Formula, Space group, System, Method, Remark, Result, lab value
Ta2Mo2O11, "R-3m, no. 166", +0.75% uniaxial strain along [11-20], PBE+D3(BJ), doubtful, hole mass (harmonic mean over directions) 2.309 m_e, -
LaFeNi4, "P-6m2, no. 187", -, PBEsol, -, lattice constant a 4.956 Å; lattice constant c 3.915 Å; density 8.564 g/cm³; mean distance to the nearest neighbour 2.497 Å; shortest distance from Fe to its first shell of neighbours 2.425 Å; longest distance from Fe to its first shell of neighbours 2.425 Å, -
ZrNbN2, "P4/mmm, no. 123", -, PBEsol, -, volume 11.1 Å³ per atom, -
Ga2PAs, "P3m1, no. 156", "+3% biaxial strain in the (0001) plane, other dimensions held", GFN1-xTB (tight binding), -, "energy relative to the unstrained cell 18.72 meV/atom; mean in-plane stress, positive in tension 3.996 GPa", -
RuCoNi2Si8, P4mm, +0.5% biaxial strain in the (001) plane, PBE, -, volume 13.7 Å³ per atom, -
CaAu2Se4, "I41/a, no. 88", -, LDA, -, volume 22.6 Å³ per atom, -
NbTi3C4, R-3m, -, MACE-MPA-0 (machine-learned potential), -, bulk modulus 281 GPa, -
TiMoCoAl5, "P4/mmm, no. 123", -, PBE, without LO-TO splitting, highest zone-center phonon frequency 376 cm⁻¹, -
HfSi4C5, "I-4, no. 82", -, revPBE+SOC, doubtful: it includes the strain energy of another functional's geometry, formation energy -0.15 eV per atom, -
Si5Ge2Sn3, "R3m, no. 160", -1.5% biaxial strain in the (0001) plane, PBEsol, -, "mean in-plane stress, positive in tension -2.116 GPa", -
NbV3O8, "Cmmm, no. 65", +2.25% shear strain between [001] and [010], PBEsol, -, mean distance to the nearest neighbour 1.930 Å; shortest distance from V to its first shell of neighbours 1.900 Å; longest distance from V to its first shell of neighbours 1.968 Å, -
theta-Al2O3, -, -1.6% biaxial strain in the (001) plane, HSE06@PBE, -, calculated smallest direct gap 6.998 eV, unstrained Al2O3 (R-3c): band gap = 9.0 eV
Ga8P7As, "F-43m, no. 216", +0.75% biaxial strain in the (111) plane, PBE, -, lattice constant a 11.11 Å; density 4.116 g/cm³; mean distance to the nearest neighbour 2.393 Å; shortest distance from Ga to its first shell of neighbours 2.382 Å; longest distance from Ga to its first shell of neighbours 2.455 Å, -
Cd2SSe, "P4/mmm, no. 123", at 4 GPa, PBE+D3, -, calculated band gap 0.00 eV, -
AgPd2Sn, "F-43m, no. 216", -, PBE, -, volume 17.3 Å³ per atom, -
TaVO5, I4mm, -, rSCAN, doubtful: it includes the strain energy of another functional's geometry, formation energy -2.61 eV per atom, -
InScO3, "R-3c, no. 167", -, PBEsol, -, elastic Debye temperature 458.9 K, -
In3GaSe3S, P3m1, -, r2SCAN+rVV10, -, hole mass (harmonic mean over directions) 0.263 m_e; shear modulus (Hill average) 16.48 GPa; Young's modulus (Hill average) 41.62 GPa; elastic constant C11 79.23 GPa; elastic constant C12 26.14 GPa, -
Ce2RuAlO6, "P4/mmm, no. 123", -, PBEsol, -, volume 11.1 Å³ per atom, -
Sr3ZrTi2O9, "P4/mmm, no. 123", -1% biaxial strain in the (110) plane, rigid-ion Morse (force field), -, volume 12.8 Å³ per atom, -
As4Se3S3, -, "sheet, +2% uniaxial strain along a shortest lattice vector", PBE, doubtful, lattice constant a 4.624 Å, -
InAl4As4Sb, Imm2, -, TPSS, doubtful: it includes the strain energy of another functional's geometry, formation energy -0.33 eV per atom, -
Ga4PN3, "P-43m, no. 215", on the lattice of Al4PN3, PET-OMAD-S (machine-learned potential), -, longitudinal speed of sound in a polycrystal 7.005 km/s; transverse speed of sound in a polycrystal 3.666 km/s; elastic Debye temperature 524.0 K, -
YTaBr7F, "P1, no. 1", -, PBE+D3(BJ), -, formation energy -1.73 eV per atom, -
Na3AsS3, R3c, -, PET-MAD-S 1.6 (machine-learned potential), -, formation energy -1.03 eV per atom, -
MgGeO2, P4/nmm, -, LDA, -, hole mass (harmonic mean over directions) 1.105 m_e, -
SnZn2O3, P3m1, -, PBE, doubtful: the gap is so narrow that the bands may be crossed or inverted, calculated band gap 0.14 eV, -
bcc Co, -, -, LDA, -, net magnetic moment 1.61 μB per atom, saturation moment per atom = 1.41 μB (bcc)
C, "Fd-3m, no. 227", -, r2SCAN+rVV10, -, calculated band gap 4.30 eV, band gap = 5.47 eV (diamond)
alpha-quartz SiO2, "P3221, no. 154", +1% uniaxial strain along [0001], GLLB-SC, doubtful, hole mass (harmonic mean over directions) 4.885 m_e, -
KRbFBr, Pmmm, at 3 GPa, TPSS, -, calculated band gap 5.28 eV, -
SrCaVO4, "I4mm, no. 107", -1.6% uniaxial strain along [001], PBEsol, -, lattice constant a 3.757 Å; lattice constant c 12.07 Å; density 4.730 g/cm³; mean distance to the nearest neighbour 2.027 Å; shortest distance from Sr to its first shell of neighbours 2.337 Å; longest distance from Sr to its first shell of neighbours 2.666 Å, -